Simulation summary

We ran GGA-PBEsol on tetragonal Ta2Pd3RhAl2 in I4mm and found that its longitudinal speed of sound in a polycrystal is 5.258 km/s, its transverse speed of sound in a polycrystal is 2.718 km/s and its elastic Debye temperature is 370.0 K. We ran MACE-MPA-0 (machine-learned potential) on cubic ScIrFeGa in F-43m and found that its longitudinal speed of sound in a polycrystal is 4.825 km/s, its transverse speed of sound in a polycrystal is 2.597 km/s and its elastic Debye temperature is 351.2 K. We ran GGA-PBEsol on monoclinic Sr2CaSnTeSe3 in Pm and found that its longitudinal speed of sound in a polycrystal is 4.061 km/s, its transverse speed of sound in a polycrystal is 2.320 km/s and its elastic Debye temperature is 248.5 K. When orthorhombic ordered LaBr2I0.5Cl0.5 in Amm2 is calculated with HSE (remark: doubtful: it relaxed to a cell whose proportions differ from the given one's by over 8%), the longitudinal speed of sound in a polycrystal is 1.952 km/s, the transverse speed of sound in a polycrystal is 1.114 km/s and the elastic Debye temperature is 110.8 K. We ran GGA-PBEsol on orthorhombic Mn5Ga in Cmmm and found that its longitudinal speed of sound in a polycrystal is 6.476 km/s, its transverse speed of sound in a polycrystal is 3.434 km/s and its elastic Debye temperature is 512.0 K. When D03 Mg3La is calculated with r²SCAN, the longitudinal speed of sound in a polycrystal is 4.791 km/s, the transverse speed of sound in a polycrystal is 2.917 km/s and the elastic Debye temperature is 322.8 K. When monoclinic ordered BaIn0.5Ga1.5 in Cm is calculated with GGA-PBEsol, the longitudinal speed of sound in a polycrystal is 3.486 km/s, the transverse speed of sound in a polycrystal is 2.140 km/s and the elastic Debye temperature is 236.1 K. We ran PET-OMat-S (machine-learned potential) on cubic Cu6MgAl in Fm-3m and found that its longitudinal speed of sound in a polycrystal is 5.200 km/s, its transverse speed of sound in a polycrystal is 2.611 km/s and its elastic Debye temperature is 372.6 K. We ran SevenNet-l3i5+D3(BJ) (machine-learned potential) on ScPdAs in F-43m and found that its longitudinal speed of sound in a polycrystal is 4.790 km/s, its transverse speed of sound in a polycrystal is 1.575 km/s and its elastic Debye temperature is 199.6 K. We ran GGA-PBEsol on RbFeSe2 in I-4m2 (remark: not the ground state) and found that its longitudinal speed of sound in a polycrystal is 3.371 km/s, its transverse speed of sound in a polycrystal is 1.991 km/s and its elastic Debye temperature is 225.7 K. When cubic LiMgHgBi in F-43m is calculated with PET-OMat-S (machine-learned potential), the longitudinal speed of sound in a polycrystal is 2.699 km/s, the transverse speed of sound in a polycrystal is 1.277 km/s and the elastic Debye temperature is 149.9 K. We ran GGA-PBEsol on monoclinic ordered YCuTe0.5S1.5 in Cm and found that its longitudinal speed of sound in a polycrystal is 4.814 km/s, its transverse speed of sound in a polycrystal is 2.570 km/s and its elastic Debye temperature is 309.4 K. We ran PET-OMat-S (machine-learned potential) on Zr6GaSi in Pm-3 and found that its longitudinal speed of sound in a polycrystal is 4.754 km/s, its transverse speed of sound in a polycrystal is 2.384 km/s and its elastic Debye temperature is 291.1 K. We ran GGA-PBEsol on monoclinic Rh3CoGa2 in P2/m (remark: doubtful: it relaxed to a cell whose proportions differ from the given one's by over 8%) and found that its longitudinal speed of sound in a polycrystal is 5.337 km/s, its transverse speed of sound in a polycrystal is 2.426 km/s and its elastic Debye temperature is 345.9 K. We ran r²SCAN on triclinic ordered Mg0.2Zn0.6Cd0.2Te in P1 and found that its longitudinal speed of sound in a polycrystal is 3.683 km/s, its transverse speed of sound in a polycrystal is 1.933 km/s and its elastic Debye temperature is 205.3 K. When TaAgPd in Ama2 is calculated with SOGGA, the longitudinal speed of sound in a polycrystal is 4.703 km/s, the transverse speed of sound in a polycrystal is 2.301 km/s and the elastic Debye temperature is 306.8 K. When cubic Zn2Ge in Fm-3m is calculated with PET-MAD-S 1.6 (machine-learned potential), the longitudinal speed of sound in a polycrystal is 4.008 km/s, the transverse speed of sound in a polycrystal is 1.967 km/s and the elastic Debye temperature is 252.0 K. We ran SevenNet-l3i5 (machine-learned potential) on monoclinic ordered In0.5Ga0.25Al0.25Sb0.5As0.25P0.25 in Cm and found that its longitudinal speed of sound in a polycrystal is 4.016 km/s, its transverse speed of sound in a polycrystal is 2.150 km/s and its elastic Debye temperature is 232.8 K. We ran GGA-PBEsol on Ga4BiSb3 in P-43m and found that its longitudinal speed of sound in a polycrystal is 3.793 km/s, its transverse speed of sound in a polycrystal is 2.166 km/s and its elastic Debye temperature is 232.4 K. We ran PET-OMat-S (machine-learned potential) on cubic Ta3W5 in Im-3m and found that its longitudinal speed of sound in a polycrystal is 4.508 km/s, its transverse speed of sound in a polycrystal is 2.174 km/s and its elastic Debye temperature is 283.9 K. Measurements on KZnF3 (Pm-3m) find a longitudinal speed of sound of 5.733 km/s (perovskite, 295 K, Hill average of measured single-crystal constants, ultrasonic pulse), a transverse speed of sound of 3.121 km/s (perovskite, 295 K, Hill average of measured single-crystal constants, ultrasonic pulse) and a Debye temperature of 437 K (from elastic constants, quoted as experimental). When perovskite potassium zinc trifluoride in Pm-3m is calculated with PET-OMAD-S (machine-learned potential), the longitudinal speed of sound in a polycrystal is 5.577 km/s, the transverse speed of sound in a polycrystal is 3.002 km/s and the elastic Debye temperature is 420.9 K. We ran r²SCAN on orthorhombic In3PAs2 in Imm2 and found that its longitudinal speed of sound in a polycrystal is 4.399 km/s, its transverse speed of sound in a polycrystal is 2.418 km/s and its elastic Debye temperature is 265.7 K. We ran GGA-PBEsol on orthorhombic CaIrZn in Imma and found that its longitudinal speed of sound in a polycrystal is 4.326 km/s, its transverse speed of sound in a polycrystal is 2.222 km/s and its elastic Debye temperature is 285.5 K. When cubic Mg4InNbO8 in F-43m is calculated with PET-MAD-S 1.6 (machine-learned potential), the longitudinal speed of sound in a polycrystal is 7.000 km/s, the transverse speed of sound in a polycrystal is 3.774 km/s and the elastic Debye temperature is 557.2 K. We ran MACE-MPA-0 (machine-learned potential) on TiCo4Au in F-43m and found that its longitudinal speed of sound in a polycrystal is 5.393 km/s, its transverse speed of sound in a polycrystal is 2.701 km/s and its elastic Debye temperature is 386.7 K. We ran GGA-PBEsol on FeAgNi in I4mm and found that its longitudinal speed of sound in a polycrystal is 5.039 km/s, its transverse speed of sound in a polycrystal is 2.516 km/s and its elastic Debye temperature is 358.7 K. We ran GGA-PBEsol on cubic YSc3Pt4Sb4 in P-43m and found that its longitudinal speed of sound in a polycrystal is 4.556 km/s, its transverse speed of sound in a polycrystal is 2.463 km/s and its elastic Debye temperature is 294.2 K. We ran HSE12s on YScAg2S4 in Cmm2 and found that its longitudinal speed of sound in a polycrystal is 4.990 km/s, its transverse speed of sound in a polycrystal is 2.712 km/s and its elastic Debye temperature is 328.6 K. We ran PET-OMat-S (machine-learned potential) on cubic MgZrRhAl in F-43m and found that its longitudinal speed of sound in a polycrystal is 5.680 km/s, its transverse speed of sound in a polycrystal is 3.016 km/s and its elastic Debye temperature is 391.3 K. When monoclinic ZrZnGa in C2/m is calculated with GGA-PBEsol, the longitudinal speed of sound in a polycrystal is 5.468 km/s, the transverse speed of sound in a polycrystal is 3.179 km/s and the elastic Debye temperature is 411.1 K. When Mg3ZnS2Te2 in C2 is calculated with GGA-PBEsol, the longitudinal speed of sound in a polycrystal is 4.452 km/s, the transverse speed of sound in a polycrystal is 2.150 km/s and the elastic Debye temperature is 241.9 K. When orthorhombic Pd5Mn in Cmmm is calculated with GGA-PBEsol, the longitudinal speed of sound in a polycrystal is 4.943 km/s, the transverse speed of sound in a polycrystal is 2.425 km/s and the elastic Debye temperature is 333.4 K.